First-principles data

Compound & Symmetry & System & Theory & Remark & Result & experimental value \\
\hline
rhombohedral NaSbSe2 & R-3m & in the NaAsSe2 lattice & GGA-PBEsol & - & bulk modulus 65 GPa & - \\
monoclinic indium digermanate & - & at 12 GPa & PET-OMat-S (machine-learned potential) & - & volume 12.4 Å³ per atom & In2Ge2O7 (C2/m) at ambient pressure: volume = 12.54 Å³/atom (diffraction) \\
BaCaTi2O6 & I4mm & - & optB86b-vdW & - & calculated band gap 2.08 eV & - \\
CaCu2O4 & I41/a & - & r²SCAN & doubtful & hole mass (harmonic mean over directions) 5.058 m_e & - \\
RhCuAl4 & I422 & - & GGA-PBEsol & - & lattice constant a 5.991 Å; lattice constant c 5.003 Å; density 5.074 g/cm³; mean distance to the nearest neighbour 2.544 Å; shortest distance from Al to its first shell of neighbours 2.566 Å; longest distance from Al to its first shell of neighbours 3.182 Å & - \\
hexagonal CaAgAs & P-62m & (0001) plane strained biaxially by +1.6% & PET-MAD-S 1.6 (machine-learned potential) & - & volume 21.8 Å³ per atom & unstrained CaAgAs (P-62m): volume = 21.32 Å³/atom (diffraction) \\
rhombohedral Ni6MnO8 & R-3m & (0001) plane strained biaxially by -0.5% & PET-OMat-S (machine-learned potential) & - & energy relative to the unstrained cell 0.445 meV/atom; mean in-plane stress, positive in tension -1.478 GPa & - \\
Mn2S3O8 & C2/c & - & PBE+U & - & volume 16.7 Å³ per atom & - \\
gray antimony (Sb) & - & - & PBE+D3(BJ) & - & volume 29.7 Å³ per atom & volume = 30.14 Å³/atom (diffraction) \\
rhombohedral ordered ZnSn0.5Ge0.5O3 & R3 & (0001) plane strained biaxially by -0.75% & rigid-ion Morse (force field) & - & volume 10.1 Å³ per atom & - \\
ferroelectric lithium metaniobate & R3c & uniaxial strain ∥ [1-100]: -3%, transverse dimensions constant & GGA-PBEsol & doubtful & mean electron effective mass 1.21 electron masses & - \\
cubic perovskite caesium cadmium fluoride & Pm-3m & - & GGA-PBEsol & without LO-TO splitting & highest zone-center phonon frequency 381 cm⁻¹ & - \\
monoclinic VNbAs2Cl2 & P2/m & (010) plane strained biaxially by +3% & HSEsol & - & largest spin moment on one atom 2.320 μB & - \\
orthorhombic ordered Ta0.5Nb0.5WCN & Pmm2 & - & r²SCAN & - & longest distance from Ta to its first shell of neighbours 2.218 Å & - \\
TaNb3S4Se4 & P3m1 & +2.4% biaxial strain in the (0001) plane & PBE+D3(BJ) & - & energy relative to the unstrained cell 14.50 meV/atom; mean in-plane stress, positive in tension 4.774 GPa & - \\
rhombohedral Fe3Nb4O12F2 & R-3m & - & PBE+U & - & formation energy -2.55 eV per atom & - \\
orthorhombic ordered ZnS0.5Se0.5 & Pmn21 & - & PBE+D3(BJ) & - & volume 21.0 Å³ per atom & - \\
4H-zinc(II) sulfide & P63mc & (0001) plane strained biaxially by +1.6% & DFT-LDA & - & volume 19.1 Å³ per atom & unstrained ZnS (4-layer polytype, P63mc): volume = 19.81 Å³/atom (diffraction) \\
hexagonal AlB3N4 & P-6m2 & - & DFT-LDA & - & volume 10.4 Å³ per atom & - \\
cubic Laves phase ZrZn2 & - & - & MACE-MPA-0 (machine-learned potential) & - & volume 16.7 Å³ per atom & volume = 16.86 Å³/atom (diffraction) \\
trigonal Se (elemental selenium) & P3121 & - & PET-MAD-S 1.6+D3(BJ) (machine-learned potential) & doubtful: it relaxed to a cell whose proportions differ from the given one's by over 8% & volume 27.6 Å³ per atom & volume = 27.26 Å³/atom (diffraction) \\
monoclinic NaLaZr2O6 & Cm & - & GGA-PBEsol & - & hole mass (harmonic mean over directions) 1.453 m_e & - \\
trigonal VPtS2Se2 & P-3m1 & (0001) plane strained biaxially by +1.6% & PBE+D3(BJ) & - & volume 18.9 Å³ per atom & - \\
CdI2 (cadmium diiodide) & - & atomically thin sheet, isotropic in-plane strain of +1.6% & PBE+D3 & - & calculated band gap 2.50 eV & - \\